RuMnSc4 [Pmmn, No. 59] | r2SCAN | net magnetization: 0.63 μB/atom
Mn2Co3Au3 [Pmmm] | HSE06 (remark: doubtful: it relaxed to a cell whose proportions differ from the given one's by over 8%) | average volume per atom: 15.2 Å3/atom
PbLa [I41/amd, No. 141] | HSE06 | calculated bandgap energy: 0.00 eV
SnPt4U [F-43m, No. 216] | PBEsol | formation energy: -0.49 eV/atom
Fe5Pt2PdNi2 [P4/mmm], -1.2% biaxial strain in the (100) plane | PBEsol | net magnetization: 1.60 μB/atom
CsHSe [P21/m, No. 11] | PBEsol+D4 | minimum optical phonon frequency ω_min at the Γ point (imaginary modes negative): 17.00 1/cm | mean electronic dielectric constant ε∞: 3.294 | orientationally averaged refractive index in the long-wavelength limit: 1.815
Zn6MgSe5Te2 [R3m, No. 160], -1.6% biaxial strain in the (0001) plane | HSE06 | calculated bandgap energy: 1.19 eV
Al5NiAgRh [P3m1, No. 156], at 4 GPa | r2SCAN | volume change: -2.843 %
Mg2Ni3Pt3 [Pmmm, No. 47] | SevenNet-0 (machine-learned potential) | average volume per atom: 13.9 Å3/atom
Ti3HfC4 [Cmmm], -1% biaxial strain in the (001) plane | PBEsol | electronic DOS in a window of about ±0.2 eV centered on the Fermi energy: 0.150 states/eV per atom | elastic strain energy: 3.969 meV atom⁻¹ | average in-plane stress (tensile positive): -5.856 GPa
W4NbSi3C8 [P3m1, No. 156] | PET-MAD-S 1.6 (machine-learned potential) | average volume per atom: 11.9 Å3/atom
CdZnSi2As4 [I-4, No. 82] | MACE-MPA-0 (machine-learned potential) | stiffness matrix element C44: 35.99 GPa | Hill-averaged Poisson ratio: 0.329 | polycrystalline P-wave velocity: 4.688 km s⁻¹ | S-wave velocity of the polycrystalline material: 2.369 km s⁻¹ | Debye temperature from elastic wave velocities: 275.6 K
LaInCu2Te4 [P2/m], on the lattice of YInCu2Te4 | M08-HX | calculated Eg (direct): 2.709 eV | median ħω of optical transitions: 6.163 eV
CoSc [Cmcm, No. 63], on the lattice of YCo | PBEsol | electronic DOS in a window of about ±0.2 eV centered on the Fermi energy: 1.034 states/eV per atom | spin polarisation in the vicinity of the Fermi level: -27.24 % | maximum spin magnetic moment on a single atom: 0.659 μ_B
AlK3P2 [C2/c, No. 15] | SCAN (remark: doubtful: it includes the strain energy of another functional's geometry) | formation energy: -0.47 eV/atom
epsilon-Bi2O3 | r2SCAN | unit cell dimension a: 5.086 Å | b-axis lattice constant: 12.69 Å | c-axis lattice parameter: 5.604 Å | mass density: 8.555 g/cm^3 | average nearest-neighbour interatomic distance: 2.118 Å | smallest first-neighbour distance of oxygen: 2.100 Å; vs expt.: a = 4.955, b = 12.73, c = 5.585 Å (293 K, diffraction, on the paper's own axes); Bi2O3 (α (bismite), P21/c): density = 9.371 g/cm³ (X-ray)
Pb4CdS5 [Immm] | PET-OMat-S (machine-learned potential) (remark: without LO-TO splitting) | maximum zone-center phonon frequency (no LO-TO splitting): 239 1/cm
InCaI3 [R3m, No. 160] | r2SCAN | formation energy: -1.40 eV/atom
WPd4Ag [Pmmm] | EAM (force field) (remark: without LO-TO splitting) | maximum zone-center phonon frequency (no LO-TO splitting): 191 1/cm
Ti3GeN2 [P63/mmc] | MACE-MPA-0 (machine-learned potential) | G_VRH: 128.3 GPa | aggregate Young's modulus Y (VRH): 318.1 GPa | stiffness matrix element C11: 361.3 GPa | stiffness matrix element C12: 96.06 GPa | stiffness matrix element C13: 139.9 GPa | stiffness matrix element C33: 358.7 GPa
Ti2GeAs3 [P-4m2, No. 115] | r2SCAN | electronic DOS in a window of about ±0.2 eV centered on the Fermi energy: 0.332 states/eV per atom
CoMn [P4/mmm] | PBEsol | S-wave velocity of the polycrystalline material: 4.326 km s⁻¹ | Debye temperature from elastic wave velocities: 656.0 K
CaCu4Sb2 [P42/mnm] | PET-MAD-S 1.6 (machine-learned potential) | bulk modulus B0: 79 GPa
WNb2Co [R-3m] | PBEsol | electronic DOS in a window of about ±0.2 eV centered on the Fermi energy: 1.142 states/eV per atom | ⟨vF⟩: 3.144 10⁵ m/s | spin polarisation in the vicinity of the Fermi level: -7.55 % | maximum spin magnetic moment on a single atom: 0.630 μ_B
AlCu6Ti5 [Immm, No. 71] | PBEsol | minimum optical phonon frequency ω_min at the Γ point (imaginary modes negative): 50.62 1/cm
Zn6PtNiRh4 [I4/mmm, No. 139] | MACE-MPA-0 (machine-learned potential) (remark: without LO-TO splitting) | maximum zone-center phonon frequency (no LO-TO splitting): 221 1/cm
Sc2Y2GaAs5 [R-3m] | PBEsol | average volume per atom: 21.2 Å3/atom
Ir3YSi2 [P6/mmm, No. 191] | HSE06 | average volume per atom: 16.0 Å3/atom
Al5Ni2Ti [P2/m, No. 10] | HSE12s | electronic DOS in a window of about ±0.2 eV centered on the Fermi energy: 0.359 states/eV per atom
Pt2TaS3Se3 [Cm, No. 8] | r²SCAN+D3(BJ) | formation energy: -0.61 eV/atom
PbPtDy [F-43m, No. 216] | LDA (remark: not the ground state) | electronic DOS in a window of about ±0.2 eV centered on the Fermi energy: 5.626 states/eV per atom | ⟨vF⟩: 0.548 10⁵ m/s | spin polarisation in the vicinity of the Fermi level: -82.59 % | maximum spin magnetic moment on a single atom: 4.781 μ_B
Cu3Mg3As4 [P-43m, No. 215] | r2SCAN | electronic DOS in a window of about ±0.2 eV centered on the Fermi energy: 0.470 states/eV per atom